| formula | space group | system | theory | remark | result | experimental value |
|---|---|---|---|---|---|---|
| CaAl2Se4 | Fd-3m | - | DFT (r2SCAN) | - | calculated bandgap 2.23 eV | - |
| Ca3GaP3 | Pnma | - | r2SCAN+rVV10 | - | enthalpy of formation -1.20 eV atom⁻¹ | - |
| MnHf(BO3)2 | C2 | - | r2SCAN+U | - | D_calc 5.63 g/cm³; energy relative to the most stable decomposition products 38 meV per atom | - |
| calcium gallate (CaGa2O4) | Pmmn | - | r2SCAN+rVV10 | - | D_calc 4.96 g/cm³; energy relative to the most stable decomposition products 29 meV per atom; cohesive energy Ec 5.31 eV atom⁻¹ | - |
| TiVCl6 | Pnn2 | - | DFT (PBE) | - | D_calc 2.63 g/cm³; energy relative to the most stable decomposition products 34 meV per atom; cohesive energy Ec 3.87 eV atom⁻¹ | - |
| NaNiCrCl6 | P-31c | - | DFT (PBE) | - | net magnetic moment μ 0.00 μB per atom | - |
| trirutile cobalt antimonate | - | - | r2SCAN+U | - | enthalpy of formation -1.64 eV atom⁻¹ | - |
| α-hafnium nitride iodide | - | start: r²SCAN | G0W0@r2SCAN | - | smallest direct quasiparticle gap from G0W0 on top of r2SCAN 3.27 eV; energy difference between the lowest direct and fundamental quasiparticle gaps (G₀W₀, r²SCAN starting point) 0.00 eV | - |
| Na2ZnTiO4 | P21 | - | DFT (r2SCAN) | - | net magnetic moment μ 0.00 μB per atom | - |
| YTe | P63/mmc | - | DFT (r2SCAN) | - | enthalpy of formation -1.54 eV atom⁻¹ | - |
| RbCd4As3 | R-3m | - | DFT (r2SCAN) | - | mean atomic volume 27.3 Å^3/atom | volume 26.70 Å³/atom (200 K, diffraction) |
| CrIrSbO6 | P-421m | - | DFT (r2SCAN) | - | maximum magnetic moment on an individual atom 2.31 Bohr magnetons; spontaneous magnetization 0.00 T; FM stabilisation energy against the most favourable competing order -4 meV per magnetic atom | - |
| U4FeSi3 | Pm | - | DFT (r2SCAN) | the magnetic order is undecided | net magnetic moment μ 1.35 μB per atom | - |
| rubidium tungstate (Rb2WO4) | P21/m | - | DFT (PBE) | - | calculated bandgap 4.23 eV | - |
| UNi4Al | Cmmm | - | DFT (r2SCAN) | - | enthalpy of formation -0.39 eV atom⁻¹ | - |
| cesium tetrachlorochromate(II) (Cs2CrCl4) | Cmce | - | a test of r2SCAN+U+rVV10's magnetic order (no splitting calculated) | - | HSE06 mean altermagnetic band splitting 0.000 eV | - |